First-principles data

We ran r2SCAN meta-GGA on ZrMo3N4 in P-3m1 (at 6 GPa) and found that its electronic density of states near the Fermi level (within about 0.2 eV) is 0.361 states/eV per atom.

We ran r2SCAN meta-GGA on CuCo2BiO4 in C2/m and found that its V/N is 11.3 Å^3/atom.

When NbCoCu in Imma (+1.2% uniaxial strain along [001]) is calculated with DFT (PBEsol), the V/N is 12.8 Å^3/atom.

We ran DFT (PBEsol) on BaSrZr2O6 in P4/mmm (remark: doubtful) and found that its directionally averaged hole effective mass (harmonic mean) is 1.235 m_0.

We ran CHGNet 0.3.0 (machine-learned potential) on SiGe7 in Pmm2 (-1% biaxial strain in the (100) plane) and found that its V/N is 23.4 Å^3/atom.

We ran DFT-LDA on PbZn4SeTe4 in R3m and found that its V/N is 28.7 Å^3/atom.

We ran DFT (PBEsol) on a sheet of CrSe2 (remark: not the ground state) and found that its work function is 5.39 eV.

We ran DFT (PBE) on a sheet of BiTaTe2Se2 and found that its work function is 5.19 eV.

We ran PBE+U on Pb2MnSb6O18 in R3m and found that its magnetic moment per atom is 0.18 μB/atom.

When LuAlO3 in R32 is calculated with revPBE (remark: doubtful: it includes the strain energy of another functional's geometry), the formation energy is -2.97 eV per atom.

We ran PBE+D3 on SbO2 in I41/amd and found that its electronic density of states near the Fermi level (within about 0.2 eV) is 0.231 states/eV per atom and its energy difference ΔE with respect to the C2/c phase is 205.5 meV per atom.

When pseudobrookite MgTi2O5 (-1% biaxial strain in the (100) plane) is calculated with SCAN (remark: doubtful), the conduction-band effective mass is 1.87 m_0.

When MgZn2S3 in Cm (Cm order) is calculated with PBEsol+D3(BJ) (remark: doubtful: it includes the strain energy of another functional's geometry), the energy per atom referenced to the Imm2 atomic arrangement is 4.077 meV per atom.

Experiment gives Ta (P-421m) a volume of 18.41 Å³/atom (diffraction). We ran DFT (PBEsol) on hcp Ta and found that its V/N is 18.1 Å^3/atom.

We ran PET-MAD-S 1.6 (machine-learned potential) on YRh2Si2 in I4/mmm and found that its lowest optical-branch frequency at the BZ center (negative for an imaginary mode) is 143.2 1/cm.

When Rb4TiPtBr12 in P-3m1 is calculated with LAK (remark: doubtful: it includes the strain energy of another functional's geometry), the formation energy is -1.58 eV per atom.